First-principles data

molybdenum phosphide (space group No. 62) by DFT-PBEsol -> bulk elastic modulus 222 GPa; vs experimental value: MoP (WC-type hexagonal, P-6m2): bulk modulus 213 GPa (powder, 300 K, high-pressure synchrotron XRD)
InLa2Zn (space group No. 123) by DFT-HSE06 -> D(E) averaged from about 0.4 eV below to about 0.4 eV above E_F 0.681 states/eV per atom
In2NTi6 (space group No. 164), neutral indium vacancy, 27 atoms/cell by DFT-PBEsol -> D(E) averaged from about 0.4 eV below to about 0.4 eV above E_F 1.237 states/eV per atom
Nb4O5 (space group No. 137), iron incorporated on the niobium sublattice, 1-in-16 replacement by DFT-PBEsol -> D(E) averaged from about 0.4 eV below to about 0.4 eV above E_F 0.333 states/eV per atom, degree of spin polarisation around E_F 5.59 %, total spin moment per cell 2.224 μB, maximum local spin moment 2.677 μB